{"formula": "tetragonal BiCoO3", "sg": "P4mm", "xc": "r²SCAN+U and HSE06", "remark": "signs depend on the cell's orientation", "piezoelectric charge constant (d15) [pC/N]": 194, "piezoelectric charge constant (d31) [pC/N]": 2.7, "piezoelectric charge constant (d33) [pC/N]": 13.8}
{"formula": "monoclinic BLi3N2", "case": "hole carriers", "xc": "r²SCAN with spin–orbit coupling", "(S²σ/τ)_max at T = 300 K [×10¹⁰ W/(m K² s)]": 9.7, "(S²σ/τ)_max at T = 600 K [×10¹⁰ W/(m K² s)]": 23, "(S²σ/τ)_max at T = 900 K [×10¹⁰ W/(m K² s)]": 37}
{"formula": "CuIn3Sb2Te2", "sg": "P-4m2", "xc": "r²SCAN+rVV10", "frequency-pressure slope of the highest phonon mode [cm-1/GPa]": 4.5, "Grüneisen constant of the highest-frequency vibration": 1.18, "minimum of −∂ln ωi/∂ln V over modes with ωi ≥ 50 cm-1": 1.18, "K [GPa]": 48}
{"formula": "As2Ba2O7", "sg": "P-1, no. 2", "xc": "DFT (r2SCAN)", "highest polar LO phonon frequency [cm^-1]": 925}
{"formula": "CCa2F2N2", "sg": "P-3m1, no. 164", "case": "electron transport", "xc": "r²SCAN with spin–orbit coupling", "(S²σ/τ)_max at T = 300 K [×10¹⁰ W/(m K² s)]": 3.8, "(S²σ/τ)_max at T = 600 K [×10¹⁰ W/(m K² s)]": 11, "(S²σ/τ)_max at T = 900 K [×10¹⁰ W/(m K² s)]": 18}
{"formula": "C8H10N4NiO6S2", "sg": "P-1, no. 2", "xc": "r²SCAN+rVV10", "H a-axis RMS displacement at 298 K [angstrom]": 0.177, "rms vibrational amplitude of H in the b direction at 298 K [angstrom]": 0.176, "√⟨u_c²⟩ of H at 298 K [angstrom]": 0.145, "S a-axis RMS displacement at 298 K [angstrom]": 0.122, "rms vibrational amplitude of S in the b direction at 298 K [angstrom]": 0.137, "√⟨u_c²⟩ of S at 298 K [angstrom]": 0.092}
{"formula": "K3S4Sb", "sg": "Cmc2_1, no. 36", "case": "electron transport", "xc": "r²SCAN with spin–orbit coupling", "(S²σ/τ)_max at T = 300 K [×10¹⁰ W/(m K² s)]": 5.9, "(S²σ/τ)_max at T = 600 K [×10¹⁰ W/(m K² s)]": 9.0, "(S²σ/τ)_max at T = 900 K [×10¹⁰ W/(m K² s)]": 8.2}
{"formula": "zirconium nickel antimonide (Zr3Ni3Sb4)", "sg": "I-43d, no. 220", "case": "temperature: 300 K", "xc": "DFT (r2SCAN)", "κL [W/(m K)]": 3.9, "monoisotopic lattice thermal conductivity [W/(m K)]": 4.1, "lattice thermal conductivity at a grain size of 100 nm [W/(m K)]": 2.8, "lattice heat diffusivity [mm²/s]": 1.8, "isochoric volumetric heat capacity [MJ/(m³ K)]": 2.09, "heat-capacity-weighted anharmonic phonon linewidth as a percentage of frequency": 0.75, "observed": "thermal conductivity = 4.3 W/(m K) (polycrystal, 295 K, measured total thermal conductivity)"}
{"formula": "F6MgO2V2", "sg": "P1, no. 1", "xc": "r²SCAN+U and HSE06", "remark": "signs depend on the cell's orientation", "piezoelectric charge constant (d21) [pC/N]": -0.1, "piezoelectric charge constant (d22) [pC/N]": -0.2, "piezoelectric charge constant (d23) [pC/N]": 0.0, "piezoelectric charge constant (d24) [pC/N]": -0.4, "piezoelectric charge constant (d25) [pC/N]": -8.1, "piezoelectric charge constant (d26) [pC/N]": -11.6}
{"formula": "MgHgCd2S4", "sg": "I-42m", "xc": "r²SCAN+rVV10 and r²SCAN", "remark": "signs depend on the cell's orientation", "piezoelectric stress coefficient e14 [C m⁻²]": 0.40, "piezoelectric stress coefficient e36 [C m⁻²]": 0.41}
{"formula": "indium aluminum fluoride (In2AlF9)", "sg": "P321, no. 150", "xc": "DFT (r2SCAN)", "frequency of the most intense Raman mode [cm^-1]": 65, "area percentage of the strongest Raman peak": 60, "Raman efficiency of the strongest peak [×10⁻⁹ per cm per sr]": 13, "Raman efficiency summed over all modes [×10⁻⁹ per cm per sr]": 22, "average electronic permittivity εel": 1.97}
{"formula": "magnesium arsenide (MgAs4)", "sg": "P4_12_12, no. 92", "case": "temperature: 300 K", "xc": "DFT (r2SCAN)", "frequency ω at which the normalized cumulative κL reaches 50% [cm^-1]": 43, "frequency ω at which the normalized cumulative κL reaches 90% [cm^-1]": 79}